According to HSE06@PBE, α-SnCN2H5I3 (Amm2) has a calculated E_g of 0.90 eV.
According to BLYP, wurtzite CdTe has a V/N of 38.8 Å³/atom. Measurements on CdTe (F-43m) find a volume of 34.01 Å³/atom (diffraction).
According to AM05, Ru2IrNi (Pmm2) (uniaxial [100] strain of +1.5%, laterally clamped) has a density of states N(E) averaged over approximately E_F ± 0.2 eV of 1.195 states/eV per atom and an average electron speed at the Fermi level of 3.075 10⁵ m/s.
At the DFT (PBEsol) level, MgHgSe2 (P3m1) (-1.5% uniaxial strain along [1-100]) shows a calculated E_g of 0.22 eV.
According to r2SCAN meta-GGA, HfTiSe4 (Cmmm) (under an applied pressure of 6 GPa) has a density ρ of 6.592 g/cm³, a mean NN distance of 2.515 Å and a d_min(Ti–any atom) of 2.476 Å.
According to DFT (PBE), HgAs2O6 (P-31m) has a calculated min. direct gap of 1.243 eV.
According to DFT (PBE), ZrMoN2 (P-6m2) (uniaxially strained by -1% along [1-100]) has an avg. transverse strain ε_T of 0.317 %.
According to SevenNet-0+D3(BJ) (machine-learned potential), YAlO3 (R-3c) (biaxially strained by +1.5% in the (0001) plane) has a min. optical phonon freq. at Γ (imag. as negative) of 20.42 cm-1.